Computed values

- CaGa₂O₄ in P2₁: r2SCAN+rVV10 (remark: without LO-TO splitting) highest Γ-point phonon frequency 789 1/cm
- Br₄SeTl₂ in I4/mmm: HSEsol (remark: without LO-TO splitting) highest Γ-point phonon frequency 169 1/cm
- Mg3ZnO4 in Pm-3m: DFT (r2SCAN) (remark: without LO-TO splitting) highest Γ-point phonon frequency 537 1/cm
- Mg₄SeTe₃ in P4̄m2: hybrid DFT (HSE06) (remark: without LO-TO splitting) highest Γ-point phonon frequency 296 1/cm
- NaO₄V₂ in C2/c: r2SCAN+U (remark: without LO-TO splitting) highest Γ-point phonon frequency 634 1/cm
- scheelite-type BaO₄W: hybrid DFT (HSE06) (remark: without LO-TO splitting) highest Γ-point phonon frequency 960 1/cm [measured: highest zone-centre phonon = 926 cm⁻¹ (scheelite, single crystal, 300 K, Raman scattering)]
- GaO₉V₃ in C2/c: r2SCAN+U (remark: without LO-TO splitting) highest Γ-point phonon frequency 1043 1/cm
- FeLa₃O₆ in Cmc2₁: DFT (r2SCAN) (remark: without LO-TO splitting) highest Γ-point phonon frequency 634 1/cm
- Dy₃GaO₆ in Cmc2₁: r2SCAN+rVV10 (remark: without LO-TO splitting) highest Γ-point phonon frequency 677 1/cm
- murdochite-type MnNi₆O₈ in Fm3̄m: r2SCAN+U (remark: without LO-TO splitting) highest Γ-point phonon frequency 598 1/cm
- zircon-type O₄SiZr: r2SCANh (remark: without LO-TO splitting) highest Γ-point phonon frequency 1024 1/cm [measured: highest zone-centre phonon = 1008 cm⁻¹ (zircon, tetragonal, Raman spectroscopy)]
- O₈Pb₃V₂ in C2: hybrid DFT (HSE06) (remark: without LO-TO splitting) highest Γ-point phonon frequency 873 1/cm
- BiMg₂O₆P in Cmcm: DFT (r2SCAN) (remark: without LO-TO splitting) highest Γ-point phonon frequency 1140 1/cm
- Ca2Ti3O8 in C2/m: HSEsol (remark: without LO-TO splitting) highest Γ-point phonon frequency 721 1/cm
- double perovskite Ba₂MoNiO₆: r2SCAN+U (remark: without LO-TO splitting) highest Γ-point phonon frequency 778 1/cm
- IKO₆Sn in P312: hybrid DFT (HSE06) (remark: without LO-TO splitting) highest Γ-point phonon frequency 716 1/cm
- Ba₂Nb₂O₇ in P1̄: DFT (r2SCAN) (remark: without LO-TO splitting) highest Γ-point phonon frequency 871 1/cm
- Ba₂LuO₆Ta in Fm3̄m: hybrid DFT (HSE06) (remark: without LO-TO splitting) highest Γ-point phonon frequency 836 1/cm
- cubic HfO2 in Fm-3m: DFT (r2SCAN) (remark: without LO-TO splitting) highest Γ-point phonon frequency 593 1/cm [measured: HfO2 (monoclinic, P21/c): highest zone-centre phonon = 774 cm⁻¹ (highest Raman-active mode, Raman spectroscopy)]
- pyrochlore Lu₂O₇Ti₂ in Fd3̄m: DFT (r2SCAN) (remark: without LO-TO splitting) highest Γ-point phonon frequency 802 1/cm
- zinc blende MgTe: DFT (r2SCAN) (remark: without LO-TO splitting) highest Γ-point phonon frequency 238 1/cm [measured: MgTe (phase not stated): zone-centre TO phonon = 235 cm⁻¹ (300 K, Raman spectroscopy)]
- Ba₂O₇Ta₂ in Cmcm: DFT (r2SCAN) (remark: without LO-TO splitting) highest Γ-point phonon frequency 866 1/cm
- Cu₂MoO₅ in C2/m: DFT (r2SCAN) (remark: without LO-TO splitting) highest Γ-point phonon frequency 933 1/cm
- GeO₈Ti₃ in Amm2: r2SCANh (remark: without LO-TO splitting) highest Γ-point phonon frequency 837 1/cm